When L12 Rh3Ti ([001] axis strained uniaxially by -3%) is calculated with DFT-PBEsol, the mean atomic volume is 13.6 A^3/atom. Experimentally, unstrained Rh3Ti (Pm-3m) has a volume of 13.96 Å³/atom (diffraction). We ran DFT (LDA) on LaNa2KI6 (#146) (remark: doubtful: it includes the strain energy of another functional's geometry) and found that its heat of formation is -1.66 eV atom⁻¹. When InAl3P4 (Pmm2) is calculated with SevenNet-l3i5 (machine-learned potential), the mean atomic volume is 22.1 A^3/atom. We ran DFT (LDA) on Mn2C (#140) and found that its net magnetization is 0.16 μB per atom. We ran vdW-DF3-opt2 on ZrTe2 (R-3m) and found that its mean atomic volume is 31.0 A^3/atom. We ran OFR2 on Mg2NaCsAs2 (#99) and found that its heat of formation is -0.69 eV atom⁻¹. When 3R-tantalum disulfide ([0001] axis strained uniaxially by -3%) is calculated with HSE06+D3(BJ), the mean atomic volume is 17.7 A^3/atom. Measurements on unstrained TaS2 (Fmm2) find a volume of 35.06 Å³/atom (diffraction). We ran r²SCAN50 on PbZrSr2O6 (#14) and found that its computed bandgap energy is 6.95 eV. We ran DFT-r2SCAN on ordered Cs0.5Rb0.5S (#44) and found that its CBM effective mass is 0.69 m_0. When La2CuSi (Fm-3m) is calculated with DFT-PBEsol, the N(E) within ~0.2 eV of E_F is 0.863 states/eV per atom, the ⟨v_F⟩ is 2.865 10⁵ m/s, the isotropic shear modulus μ (Hill approximation) is 20.74 GPa, the Young's modulus E in the Hill approximation is 56.18 GPa, the elastic stiffness constant C11 is 85.44 GPa and the elastic stiffness constant C12 is 53.63 GPa. When ZrAuCuAl (F-43m) (on the lattice of ZrNiCuAl) is calculated with DFT-PBEsol, the N(E) within ~0.2 eV of E_F is 0.333 states/eV per atom, the polarization-averaged intraband plasma energy is 5.458 eV and the ⟨ρλ⟩ (orientational average) is 12.30 10⁻¹⁶ Ω m². When Ta4NbV2 (Cmmm) is calculated with PET-OMAD-S (machine-learned potential), the isotropic shear modulus μ (Hill approximation) is 53.15 GPa, the Young's modulus E in the Hill approximation is 145.0 GPa, the maximum phonon frequency at Γ (simulation cell) is 306.4 1/cm, the energy of mixing ΔE_mix (reference states: Ta4V3 and Ta4Nb3, both in space group P6/mmm) is 2.796 meV per atom, the Poisson's ratio (Hill) is 0.364 and the isotropic aggregate V_P is 4.340 km s⁻¹. We ran r²SCAN+D3(BJ) on SnIn2CdO6 (#146) and found that its low-frequency dielectric constant is 11.8. When VGeAs (#107) is calculated with DFT-PBEsol, the heat of formation is -0.27 eV atom⁻¹. We ran B1WC on In2ScYN4 (#119) ((001)-plane biaxial strain: +3%) and found that its computed bandgap energy is 2.18 eV. We ran SOGGA on aluminum niobate (AlNbO4) (#216) and found that its heat of formation is -2.75 eV atom⁻¹. When ZnPt2Sc (#139) ([100] axis strained uniaxially by -2.25%) is calculated with DFT-HSE06, the N(E) within ~0.2 eV of E_F is 0.242 states/eV per atom, the ⟨v_F⟩ is 8.944 10⁵ m/s, the E_strained − E_unstrained is 3.540 meV per atom and the σ_uniaxial (tensile > 0) is -3.059 GPa. We ran DFT-PBEsol on RhLi2Ga (P4/mmm) and found that its mean atomic volume is 13.3 A^3/atom. In experiments on RhLi2Ga (F-43m), the volume is 13.72 Å³/atom (diffraction). We ran DFT-r2SCAN on AuBaAs2 (#63) and found that its heat of formation is -0.77 eV atom⁻¹. When BiPtLaO6 (#149) is calculated with HISS, the lowest zone-center optical phonon frequency (negative if imaginary) is 111.6 1/cm. When Pb3SrO4 (Cmmm) is calculated with DFT-PBEsol, the Θ_D (elastic) is 279.6 K. We ran WC on GaHf2Ge3 (#166) and found that its mean atomic volume is 17.8 A^3/atom. We ran DFT-r2SCAN on Al2GeTe (#122) (+1.5% [100]/[001] shear strain) and found that its low-frequency dielectric constant is 12.4. When Hf2Ta2CN3 (Cmmm) (on the lattice of Hf2Zr2CN3) is calculated with DFT-r2SCAN, the mean nearest-neighbour (NN) spacing is 2.229 Å and the mean distance between the tantalum site and the 6 closest atoms is 2.298 Å. We ran DFT-HSE06 on potassium iodate (KIO3) (#31) (remark: without LO-TO splitting) and found that its maximum zone-center phonon frequency (no LO-TO splitting) is 834 1/cm. When MoAu (P21/m) is calculated with DFT-r2SCAN, the ⟨v_F⟩ is 6.208 10⁵ m/s. When Zr2PtS4Se2 (P3m1) is calculated with DFT (LDA) (remark: doubtful: it includes the strain energy of another functional's geometry), the heat of formation is -1.21 eV atom⁻¹. We ran DFT-r2SCAN on Ti2RuZn (P4/mmm) (+2% uniaxial strain along [001], other dimensions held) and found that its lowest zone-center optical phonon frequency (negative if imaginary) is 149.9 1/cm. When HgNa2SiS4 (#121) (uniaxial ε_[110] = -4.5%, ε_⊥ = 0) is calculated with PET-OMAD-S (machine-learned potential) (remark: without LO-TO splitting), the maximum zone-center phonon frequency (no LO-TO splitting) is 549 1/cm. When SnGa2Mn6Si3 (#65) is calculated with vdW-DF-cx (remark: doubtful: it includes the strain energy of another functional's geometry), the heat of formation is -0.15 eV atom⁻¹. When Nb2LuLaO8 (#82) is calculated with r²SCAN+rVV10, the heat of formation is -3.45 eV atom⁻¹. When boron suboxide (B6O) (#166) (under 4 GPa pressure) is calculated with DFT-r2SCAN (remark: without LO-TO splitting), the maximum zone-center phonon frequency (no LO-TO splitting) is 1183 1/cm.